{"compound": "rhombohedral GaAlO3", "space_group": "R32", "system": "neutral Ga vacancy (VGa), 40-atom supercell", "method": "PBE+D3(BJ)", "remark": "doubtful: the moment doesn't fit the electron count, so bands are partly filled on this k-mesh", "net spin magnetisation per cell [μB]": 0.618, "largest single-site spin moment (m_max) [μB]": 0.125}
{"compound": "trigonal Co2NiSi6", "space_group": "P-3m1", "system": "(10-10) facet, thickness t = 13.0 Å", "method": "LDA", "work function [eV]": 4.94}
{"compound": "tetragonal GePb2", "space_group": "I-4m2", "method": "PET-OMAD-S (machine-learned potential)", "average volume per atom [Å³/atom]": 34.8}
{"compound": "cubic InAs", "space_group": "Pa-3", "system": "(001) facet, thickness t = 7.5 Å", "method": "PBEsol", "remark": "doubtful: the cells may differ in a second way, such as a distortion that only some of them made, so their differences needn't come from the stated change", "VBM depth below vacuum [eV]": 5.16, "experimental value": "InAs (F-43m): ionisation energy 5.3 eV (photoemission threshold)"}
{"compound": "SnO", "space_group": "Pmn21", "system": "sheet, 4 layers", "method": "rVV10", "cleavage energy [J/m2]": 0.42}
{"compound": "SbP2", "space_group": "P21/m", "method": "LDA", "average volume per atom [Å³/atom]": 20.0}
{"compound": "trigonal Ge2SbAuTe5", "space_group": "P3m1", "method": "r²SCAN", "remark": "doubtful: it includes the strain energy of another functional's geometry", "formation enthalpy [eV per atom]": 0.00}
{"compound": "L12 LaPd3", "space_group": "Pm-3m", "method": "r²SCAN", "computed bandgap [eV]": 0.00, "experimental value": "band gap 0 eV (a metal, no gap)"}
{"compound": "monoclinic AlCl3", "space_group": "C2/m", "system": "nanosheet, 3 monolayers", "method": "TPSS", "computed minimum vertical band gap [eV]": 5.644}
{"compound": "trigonal In2PAs", "space_group": "P3m1", "system": "(11-20) facet, thickness t = 6.3 Å", "method": "BLYP", "electron affinity (EA) [eV]": 3.96}
{"compound": "monoclinic ZrSSe", "space_group": "Cm", "system": "nanosheet, 2 monolayers", "method": "r2SCANh", "computed bandgap [eV]": 1.53, "experimental value": "bulk ZrSSe (alloy, P-3m1): band gap 1.32 eV (optical absorption)"}
{"compound": "karelianite (V2O3)", "system": "(0001) facet, thickness t = 9.5 Å", "method": "PBE+D2", "computed bandgap [eV]": 0.00, "experimental value": "bulk V2O3 (phase not stated): band gap 0.6 eV (approximate, insulating phase below about 150 K)"}
{"compound": "orthorhombic Ta2NbWAl12", "space_group": "Pmmm", "system": "Cd on the Al site (CdAl) (site 1 of 6), substituted fraction x = 1/24", "method": "LDA", "remark": "doubtful: it includes the strain energy of another functional's geometry", "substitutional energy [eV]": 0.73}
{"compound": "γ-GaSe", "system": "nanosheet, number of layers: 1", "method": "LDA", "computed bandgap [eV]": 2.04, "experimental value": "GaSe (R3m): band gap 2.3 eV (film, doped, 3 layers, 77 K, Scanning tunnelling spectroscopy)"}
{"compound": "rhombohedral Au4Ag", "space_group": "R-3m", "system": "(10-11) facet, thickness t = 7.6 Å", "method": "PBE", "density of states within about 0.2 eV of the Fermi energy [states/eV per atom]": 0.299}
{"compound": "triclinic W5Ge4Si6", "space_group": "P1", "system": "Sb on the Ge site (SbGe) (site 4 of 4), substituted fraction x = 1/8", "method": "PBEsol", "substitutional energy [eV]": 1.64}
{"compound": "MoSi4C5", "space_group": "P3m1", "system": "neutral Mo vacancy, 40-atom cell, from the pure elements", "method": "MACE-MPA-0 (machine-learned potential)", "formation enthalpy [eV]": 3.17}
{"compound": "rhombohedral GaP", "space_group": "R-3m", "system": "neutral P vacancy (VP), biaxially strained by +0.75% in the (0001) plane, supercell of 28 atoms, phosphorus-rich", "method": "PBE", "formation enthalpy [eV]": 2.40}
{"compound": "orthorhombic HfSnO4", "space_group": "Cmmm", "system": "(100) facet, thickness t = 13.6 Å", "method": "PBEsol", "γ_surf [J/m2]": 1.02}
{"compound": "MoGaAs", "space_group": "I4mm", "system": "(100) surface, 4.9 Å film", "method": "RPBE", "remark": "doubtful: it includes the strain energy of another functional's geometry", "γ_surf [J/m2]": 1.25}
{"compound": "Fe2O3", "space_group": "R-3c", "system": "(0001) surface, 4.4 Å film", "method": "PBE", "remark": "doubtful", "average nearest-neighbour interatomic distance [Å]": 1.805, "film thickness measured between the outermost atomic centers [Å]": 3.232, "min. internuclear distance [Å]": 1.781}
{"compound": "SOD-MgO", "method": "PBE+D3(BJ)", "average volume per atom [Å³/atom]": 14.5, "experimental value": "MgO (Fm-3m): volume 9.31 Å³/atom (296 K, diffraction)"}
{"compound": "monoclinic YSc3InN5", "space_group": "Cm", "method": "PBEsol", "average volume per atom [Å³/atom]": 12.1}
{"compound": "Th8Cd3Cu", "space_group": "P422", "system": "Al substituting for Cd (site 3 of 3), 1 in 6", "method": "PET-OMat-S (machine-learned potential)", "substitutional energy [eV]": -0.56}
{"compound": "tetragonal Sr5Si3", "space_group": "I4/mcm", "system": "neutral Si vacancy (VSi) (8-fold site), supercell size: 32 atoms, chemical potential limit: Si-rich", "method": "optB88-vdW", "remark": "doubtful: it includes the strain energy of another functional's geometry", "formation enthalpy [eV]": 2.50}
{"compound": "trigonal Ge3SSeTe", "space_group": "P3m1", "method": "MACE-MPA-0 (machine-learned potential)", "frequency of the lowest Γ-point optical mode (negative values denote imaginary frequencies) [1/cm]": 53.62}
{"compound": "monoclinic Hf2ZrSe6", "space_group": "C2/m", "system": "nanosheet, 2 monolayers", "method": "r2SCAN+D3(BJ)-ATM", "VBM depth below vacuum [eV]": 5.79}
{"compound": "MoWO6", "space_group": "P4mm", "method": "r²SCAN", "remark": "doubtful", "hole eff. mass (directional harmonic avg.) [mₑ]": 1.648}
{"compound": "GaSb-I", "system": "(110) facet, thickness t = 8.8 Å", "method": "PBE", "average nearest-neighbour interatomic distance [Å]": 2.678, "film thickness measured between the outermost atomic centers [Å]": 7.167, "min. internuclear distance [Å]": 2.665}
{"compound": "tetragonal Ba3Si4", "space_group": "P4_2/mnm", "system": "La on the Ba site (LaBa) (site 2 of 3), substituted fraction x = 1/12", "method": "revPBE", "remark": "doubtful: it includes the strain energy of another functional's geometry", "substitutional energy [eV]": -0.54}
{"compound": "cubic Ru2CoSn", "space_group": "Fm-3m", "system": "(110) facet, thickness t = 6.5 Å", "method": "PBE", "work function [eV]": 4.56}
{"compound": "rhombohedral Ge2SiN4", "space_group": "R3m", "system": "Al on the Si site (AlSi) (6-fold site), substituted fraction x = 1/4", "method": "LDA", "remark": "doubtful: it includes the strain energy of another functional's geometry", "substitutional energy [eV]": 1.14}